DFT results

Compound & Symmetry & System & Functional & Remark & Result & measured \\
\hline
nickel oxide & #166 & neutral H interstitial, 28-atom cell, Ni-rich & DFT-PBE & - & formation energy E_f 1.65 eV & - \\
In3GaTe4 & I422 & - & optB86b-vdW & doubtful: it includes the strain energy of another functional's geometry & mixing enthalpy with respect to I4/mcm InTe and I4/mcm GaTe 24.89 meV per atom & - \\
cubic strontium fluoride(111) slab & #225 & 10.1 Å film & DFT-PBE & - & nearest-neighbor distance averaged over all atoms 2.522 angstrom; extent of the slab's atomic coordinates along the surface normal 8.406 angstrom; smallest interatomic separation 2.518 angstrom & - \\
MgHgSe2 & #156 & Sb replacing Se (next to 1 Hg and 3 Mg), 5.56% Sb & DFT-r2SCAN & - & length of lattice vector a 4.314 angstrom; length of lattice vector c 7.023 angstrom; average bond length at the dopant site (4 nearest neighbors) 2.768 angstrom; ΔV_atom/V_atom 1.344 % & - \\
LaMnSi2 & #63 & - & DFT-PBE & - & net magnetization 0.47 μB per atom & net moment 0.45 μB/atom (extrapolated to infinite field, at 4.2 K, by magnetic measurements, on a polycrystal) \\
HfTiSi2 & Pmc21 & neutral Ti vacancy, 32-atom cell, from the pure elements & PET-OMat-S (machine-learned potential) & - & formation energy E_f 3.22 eV & - \\
Ba4Sr & #87 & - & PET-MAD-S 1.6 (machine-learned potential) & - & incompressibility 8 GPa & - \\
fcc calcium(110) slab & #225 & 17.4 Å film & DFT-r2SCAN & doubtful: it includes the strain energy of another functional's geometry & surface energy γ 0.59 J/m^2 & - \\